Calculated properties

Calculations on TiMg [P4/mmm] with PBE yield a mean atomic volume of 19 Å3/atom.
With PBE, we obtain for Pb2ZrHfO6 [P4/mmm] a mean atomic volume of 15 Å3/atom.
Calculations on Ge3Si3N8 [P-6] (+2.4% biaxial strain in the (0001) plane) with PBEsol yield a mean atomic volume of 12 Å3/atom.
With PBE, we obtain for MgGePSb [#160] a mean atomic volume of 28 Å3/atom.
Calculations on nickel(II) telluride [#63] with PBEsol yield a mean atomic volume of 18 Å3/atom. When NiTe (P63/mmc) is measured, the volume is 18.15 Å³/atom (diffraction).
Calculations on lithium orthovanadate [#31] with PET-OMat-S+D3(BJ) (machine-learned potential) yield a mean atomic volume of 10 Å3/atom. Experiment gives it a volume of 10.65 Å³/atom (diffraction).
With r2SCAN, we obtain for lead zirconium oxide [#38] a mean atomic volume of 15 Å3/atom. When it is measured, the volume is 14.36 Å³/atom (diffraction).
With PBEsol, we obtain for K2WCl6 [Fm-3m] a mean atomic volume of 25 Å3/atom.